{"formula": "TaTi3Si4C8", "sg": "R3m", "case": "at 8 GPa", "xc": "DFT-HSE06", "computed band gap [eV]": 0.00}
{"formula": "ordered Si0.5Ge0.2Sn0.3", "sg": "Imm2", "xc": "DFT-r2SCAN", "remark": "doubtful: the gap is so narrow that the bands may be crossed or inverted", "computed band gap [eV]": 0.12}
{"formula": "ordered PbS0.125Se0.875", "sg": "P-6m2", "xc": "SCAN0", "computed band gap [eV]": 2.47}
{"formula": "Ca2Cu2Zn", "sg": "Immm", "case": "at the lattice parameters of Ca2Ru2Zn", "xc": "DFT-r2SCAN", "computed band gap [eV]": 0.00}
{"formula": "ordered Hf0.5Zr0.5Mn2", "sg": "F-43m", "case": "uudd state", "xc": "DFT-PBEsol", "computed band gap [eV]": 0.00}
{"formula": "ordered SnTe0.25S1.75", "sg": "P3m1", "xc": "r²SCAN+D3(BJ)", "computed band gap [eV]": 1.06}
{"formula": "Y3As2Bi", "sg": "P-3m1", "case": "P3m1-type order, 33% pairs of dissimilar atoms", "xc": "DFT-HSE06", "computed band gap [eV]": 0.00}
{"formula": "SrVSbO6", "sg": "P1", "xc": "DFT-HSE06", "computed band gap [eV]": 3.32}
{"formula": "TiGeO4", "sg": "I-4", "xc": "GW (G0W0 from HSE06)", "computed band gap [eV]": 7.76}
{"formula": "Pt5NiP", "sg": "P4/mmm", "xc": "vdW-DF", "computed band gap [eV]": 0.00}
{"formula": "Sc2SnN3", "sg": "P-3m1", "xc": "DFT-HSE06", "computed band gap [eV]": 0.00}
{"formula": "C4H4O2", "sg": "P-1", "case": "P = 4 GPa", "xc": "rVV10", "computed band gap [eV]": 3.37}
{"formula": "GdH3", "sg": "P63/mmc", "case": "-1% biaxial strain in the (0001) plane", "xc": "DFT-HSE06", "computed band gap [eV]": 0.00, "observed": "GdH3 (P-3c1): optical gap = 2.55 eV (at an unstated temperature, by optical transmission, on a film)"}
{"formula": "M-type LuTaO4", "sg": "C2/c", "case": "+1% biaxial strain in the (001) plane, other dimensions held", "xc": "DFT-HSE06", "computed band gap [eV]": 5.71}
{"formula": "C6H14N4O6", "sg": "P2_1/c", "case": "(100) in-plane biaxial strain of +1.5%", "xc": "r²SCAN+D4", "computed band gap [eV]": 3.55}
{"formula": "Cd5BeS3Te3", "sg": "Cm", "case": "-3.6% (001) biaxial strain, out-of-plane dimension fixed", "xc": "TASK", "computed band gap [eV]": 2.15}
{"formula": "dinickel phosphide", "sg": "I4/mcm", "xc": "HSE12s", "computed band gap [eV]": 0.00, "observed": "Ni2P (P-62m): band gap = 0 eV (metallic, no gap)"}
{"formula": "BaMg6Ag4", "sg": "P-6m2", "case": "sheared by +2.25% between the [11-20] and [0001] axes", "xc": "mBEEF", "computed band gap [eV]": 0.00}
{"formula": "YNiSn2", "sg": "Cmcm", "xc": "PBEsol+DMFT", "computed band gap [eV]": 0.00}
{"formula": "Co2PtPd", "sg": "P4/mmm", "case": "under uniaxial strain of +1% in the [001] direction", "xc": "DFT-HSE06", "computed band gap [eV]": 0.00}
{"formula": "cadmium indium sulfide", "sg": "R-3m", "xc": "HSE06+D3", "computed band gap [eV]": 1.54, "observed": "CdIn2S4 (Fd-3m): band gap = 2.35 eV (single crystal, room-temperature optical absorption)"}
{"formula": "Ni3Sb", "sg": "P63/mmc", "xc": "HSEsol", "computed band gap [eV]": 0.00}
{"formula": "W3BC3", "sg": "Imm2", "case": "on the lattice of V3BC3", "xc": "DFT-HSE06", "computed band gap [eV]": 0.00}
{"formula": "B6NP4As", "sg": "P3m1", "case": "at 5 GPa", "xc": "DFT-PBEsol", "computed band gap [eV]": 0.20}